## C2InNb3 (space group P63/mmc, no. 194)
DFT (r2SCAN) results
bulk modulus: 199 GPa

## Li23N23Zr12 (space group P31m, no. 157)
DFT (r2SCAN) results
bulk modulus: 137 GPa

## Ti2Ru4SnGe (space group I41/amd)
r2SCAN+rVV10 results
bulk modulus: 242 GPa

## CoLuP (space group Pnma, no. 62)
DFT (r2SCAN) results
bulk modulus: 145 GPa

## ilmenite-type CuO3V (space group R-3, no. 148)
DFT (r2SCAN) results
bulk modulus: 168 GPa

## rhenium tribromide (space group R-3m, no. 166)
r2SCAN+rVV10 results
bulk modulus: 15 GPa

## Th3SbN3 (space group P42/mnm)
DFT (r2SCAN) results
bulk modulus: 110 GPa

## half-Heusler HfCoSb (space group F-43m)
r2SCAN+rVV10 results
bulk modulus: 157 GPa

## Li2VF6 (space group R-3)
r2SCAN+rVV10 results
bulk modulus: 30 GPa

## mercury telluride (space group Pmmn, no. 59)
r2SCAN+rVV10 results
bulk modulus: 30 GPa
experimental value: HgTe (4-coordinated): bulk modulus = 42.3 GPa

## La2Ni3 (space group Cmcm, no. 63)
DFT (r2SCAN) results
bulk modulus: 65 GPa

## Al6Cd2Te11 (space group P21, no. 4)
r2SCAN+rVV10 results
bulk modulus: 30 GPa

## vanadium dioxide (space group P63/mmc, no. 194)
r2SCAN+rVV10 results
bulk modulus: 99 GPa
experimental value: VO2 (monoclinic M1, P21/c): bulk modulus = 194 GPa (single crystal, 300 K, single-crystal XRD equation of state)

## Al4BaO7 (space group Pnma, no. 62)
DFT (r2SCAN) results
bulk modulus: 39 GPa

## KVO3 (space group Pbcm)
DFT (r2SCAN) results
bulk modulus: 32 GPa
experimental value: bulk modulus = 84.7 GPa (single crystal, linear P-V fit, diamond-anvil single-crystal XRD)

## HfLa6O12Pb (space group R-3, no. 148)
r2SCAN+rVV10 results
bulk modulus: 123 GPa

## AlGeMgO6Y (space group C2/c, no. 15)
DFT (r2SCAN) results
bulk modulus: 148 GPa

## AlTeY (space group P-3m1, no. 164)
DFT (r2SCAN) results
bulk modulus: 26 GPa

## Ti3Mo2Tc2 (space group I4/mmm)
DFT (r2SCAN) results
bulk modulus: 206 GPa

## HfO9RbY3Zr (space group P21/m, no. 11)
DFT (PBEsol) results
bulk modulus: 127 GPa

## Sc2Zr3GeS10 (space group C2/m)
DFT (r2SCAN) results
bulk modulus: 42 GPa

## MgO4VZn (space group Imma, no. 74)
DFT (r2SCAN) results
bulk modulus: 174 GPa

## La8O10F3 (space group R-3m)
DFT (r2SCAN) results
bulk modulus: 106 GPa

## C3NY8 (space group R-3m, no. 166)
r2SCAN+rVV10 results
bulk modulus: 70 GPa